{"compound": "LiWSbO₆ (010)", "space_group": "Pbcn", "system": "top layer 2 O, then Li, from the bulk band edges", "method": "hybrid DFT (HSE06)", "ionization potential [eV]": 9.14}
{"compound": "In₂TeO₆", "space_group": "P321", "system": "magnesium-on-indium substitution, Wyckoff 3f, x = 0.71, y = 0, z = 0.5", "method": "r²SCAN with HSE06 band edges", "remark": "further charges may be stable", "zero phonon line (electron capture at charge 0) [eV]": 1.80, "relaxation energy (electron capture at charge 0) [eV]": 1.13, "mean phonon energy (electron capture at charge 0) [meV]": 52, "lower bound on the Huang Rhys factor (electron capture at charge 0)": 21.6, "classical barrier to nonradiative capture (electron capture at charge 0) [eV]": 0.10, "emission peak if radiative (electron capture at charge 0) [eV]": 0.67}
{"compound": "CdAlSbS (01-18)", "space_group": "R3m", "system": "top layer a half layer of AlSb, then CdS", "method": "r²SCAN+rVV10", "mean surface energy [J/m²]": 0.76, "mean tensile surface stress averaged over directions [N/m]": 0.6}
{"compound": "VP4", "space_group": "C2/c", "system": "(110) surface, ending in half a plane of P over P", "method": "DFT (r2SCAN)", "surface energy [J/m²]": 1.08}
{"compound": "Rh₆Zn₅Si (011)", "space_group": "Immm", "system": "top layer a half layer of Zn, then Rh, Zn and Rh", "method": "DFT (r2SCAN)", "tensile surface stress averaged over directions [N/m]": 1.3}
{"compound": "zincblende GaAs", "space_group": "F-43m", "system": "defect pair of a silicon-on-arsenic substitution and interstitial lithium", "method": "hybrid DFT (HSE06)", "binding energy (positive if they attract) (Si_As(-1) + Li_i(+1) → Si_As–Li_i(0)) [eV]": 0.40}
{"compound": "AgMo3O6(PO4)2", "space_group": "P21/m", "system": "(10-1) surface, ending in Ag (out of AgMo) over 2 O, Mo, O, O, O, O, Mo (out of AgMo) and P", "method": "r²SCAN+U", "moment within spheres of topmost atoms (Mo) [μB]": 0.00}
{"compound": "SrFe₂As₂", "space_group": "I4/mmm", "lab value": "volume = 19.04 Å³/atom (diffraction)", "method": "DFT (r2SCAN)", "volume [Å³ per atom]": 20.0}
{"compound": "RbBaMnO₄ (101)", "space_group": "Pnma", "system": "top layer 2 O, then Rb, from the bulk band edges", "method": "r²SCAN+U", "electron affinity [eV]": 2.35}
{"compound": "Ta₂Ge", "space_group": "Pnma", "system": "isolated Pd solute atom", "method": "DFT (r2SCAN)", "remark": "it replaces Ge; with a chemical potential of -0.87 eV for the replaced atom", "heat of solution from its element [eV]": 0.17}
{"compound": "CsHoCdTe₃", "space_group": "Cmcm", "system": "fluorine-on-tellurium substitution, Wyckoff position 8f (0, 0.38, 0.54)", "method": "r²SCAN+rVV10 with HSE06 band edges", "remark": "further charges may be stable", "zero phonon line (hole capture at charge -1) [eV]": 1.23, "relaxation energy (hole capture at charge -1) [eV]": 0.72, "mean phonon energy (hole capture at charge -1) [meV]": 15, "lower bound on the Huang Rhys factor (hole capture at charge -1)": 46.9, "classical barrier to nonradiative capture (hole capture at charge -1) [eV]": 0.09, "emission peak if radiative (hole capture at charge -1) [eV]": 0.51}
{"compound": "perovskite TbRhO₃ (100)", "system": "top layer 2 O, then Tb", "method": "DFT (r2SCAN)", "remark": "4f levels left out", "filled surface states above valence top [eV]": 0.13, "empty surface states below conduction bottom [eV]": 0.51, "tensile surface stress averaged over directions [N/m]": 0.8}